DFT results

tetragonal Nb$_2$Ag (No. 140) / DFT-HSE06 / calculated energy gap: 0.00 eV
AuAg3 (I4/mmm) / DFT-PBEsol / in-plane ρ$_0$ × λ (⊥ c): 9.378 10⁻¹⁶ Ω m² / (ρλ)_c: 8.949 10⁻¹⁶ Ω m²
cubic Li$_3$TaS$_4$ (No. 215) / PET-OMat-S (machine-learned potential) / enthalpy of formation: -1.20 eV atom⁻¹
RuPSe (P21/c), at 3 GPa / BLYP / calculated energy gap: 0.27 eV
CaBi (P63/mmc), -0.8% biaxial strain in the (0001) plane / DFT-PBEsol (remark: doubtful) / strain energy: 1.121 meV atom⁻¹
hexagonal CoGeN$_2$ (No. 194) / N12 / mean atomic volume: 9.9 Å³ per atom
tetragonal MgGa$_2$GeN$_4$ (No. 82) / AM05 / electron band mass: 0.17 m₀
orthorhombic BeCd$_2$HgSe$_4$ (No. 25) / PBEsol+U / calculated minimum vertical band gap: 0.402 eV
triclinic InGa$_3$Te$_4$I$_4$ (No. 1) / rVV10 / electron band mass: 0.31 m₀
orthorhombic Pb$_3$Si$_5$ (No. 25) / DFT-r2SCAN / ρ$_{calc}$: 5.913 g cm⁻³ / average nearest-neighbour interatomic distance: 2.487 Å / cell length a: 4.006 Å / unit cell dimension b: 8.548 Å / unit cell dimension c: 6.249 Å / Si–neighbour distance averaged over the 4 closest atoms: 2.500 Å
Sr (Fm-3m) / vdW-DF2 / calculated energy gap: 0.00 eV; vs experiment: band gap = 0 eV (fcc, a metal, no gap)
triclinic CuAuCdGeS$_3$Te (No. 1), at 2 gigapascals / DFT-HSE06 / cell length a: 5.740 Å / unit cell dimension c: 6.768 Å / ρ$_{calc}$: 6.162 g cm⁻³ / average nearest-neighbour interatomic distance: 2.348 Å / minimum first-shell distance around Cu: 2.288 Å / longest Cu bond length in the first coordination shell: 2.601 Å
Mg3HgO4 (R-3m) / DFT-PBEsol / enthalpy of formation: -2.08 eV atom⁻¹
tetragonal cadmium sulphide (CdS) (No. 136), -3.6% axial strain in the [110] direction / DFT-r2SCAN / mean atomic volume: 26.3 Å³ per atom; vs experiment: unstrained CdS (F-43m): volume = 24.81 Å³/atom (diffraction)
trigonal MgAu$_2$ZnAl (No. 156) / DFT-r2SCAN / mean atomic volume: 18.0 Å³ per atom
cubic RhIn$_2$ (No. 225) / DFT (LDA) / lowest zone-center optical phonon frequency (negative if imaginary): 147.6 cm⁻¹
Na2HgS2 (I4/mmm) / SCAN (remark: doubtful: it includes the strain energy of another functional's geometry) / enthalpy of formation: -0.91 eV atom⁻¹
Mg2PH (R-3m) / WC / electron band mass: 0.41 m₀
β-tellurium trioxide, under biaxial strain of -1.6% in the (10-10) plane / HSE03 / calculated energy gap: 2.92 eV; vs experiment: unstrained TeO3 (VF3-type rhombohedral (phase I, beta-TeO3), R-3c): band gap = 3.25 eV (powder)
monoclinic Sn$_2$TiTe$_6$ (No. 12) / PET-OMat-S (machine-learned potential) (remark: doubtful: it includes the strain energy of another functional's geometry) / enthalpy of formation: -0.30 eV atom⁻¹
rhombohedral Al$_6$Si$_5$ (No. 167), under biaxial strain of -1.6% in the (0001) plane / MS-B86bl / mean atomic volume: 18.9 Å³ per atom
Ir3Pb2Al (P4/mmm), on the lattice of Ir3Ga2Al / DFT-PBEsol / lowest zone-center optical phonon frequency (negative if imaginary): 90.91 cm⁻¹
cubic MgScAuCu (No. 216), constrained to the MgScIrCu lattice / DFT-PBEsol / electron-phonon resistivity at 300 K: 12.8 uOhm cm
monoclinic NaSr$_2$AcTe$_2$Se$_2$ (No. 10) / MACE-MPA-0 (machine-learned potential) / aggregate shear-wave velocity V$_S$: 2.043 km/s / θ$_D$ from the mean sound velocity: 208.1 K